Computed values

[optB86b-vdW] Li₂In₂GeSe₆ (space group Cc, No. 9): theoretical energy band gap = 1.13 eV [measured: band gap = 2.3 eV (powder)]
[rVV10] B20 iron monogermanide: atomic volume = 13.0 Å3/atom [measured: volume = 12.89 Å³/atom (diffraction)]
[PBE+D3] perovskite gadolinium scandium oxide (remark: of the electrons alone, at long wavelengths): optical index n = 2.23, double refraction = 0.0614 [measured: GdScO3 (Pnma): refractive index = 2.17 (film, ellipsometry at 400 nm)]
[RPBE] zircon-type gadolinium orthovanadate: incompressibility = 106 GPa [measured: bulk modulus = 114.6 GPa (powder, ultrasonic measurements)]
[DFT-HSE06] tetrahydroxydiborane (space group P2₁/c, No. 14): theoretical smallest direct band-gap energy E_g,dir = 6.40 eV
[r2SCAN+D3] Sr2Co2O5 (space group Ima2): incompressibility = 112 GPa
[optB88-vdW] Ti5Si3 (space group P63/mcm): aggregate shear modulus = 89.5 GPa, polycrystalline elastic modulus E = 221 GPa, ν_iso = 0.235, single-crystal elastic constant C11 = 274 GPa, single-crystal elastic constant C12 = 112 GPa, single-crystal elastic constant C13 = 55.3 GPa [measured: shear modulus = 96 GPa (single crystal, Hill average of elastic constants measured by resonance), Young's modulus = 225 GPa (Mn5Si3 type), Poisson's ratio = 0.22 (hexagonal D88 (Mn5Si3 type), single crystal, derived from measured single-crystal elastic constants), C11 = 285 GPa (hexagonal Ti5Si3, 298 K), C12 = 106 GPa (single crystal, rectangular parallelepiped resonance), C13 = 53 GPa]
[DFT (LDA)] MnSO4 (space group Cmcm): atomic volume = 11.4 Å3/atom [measured: volume = 12.09 Å³/atom (diffraction)]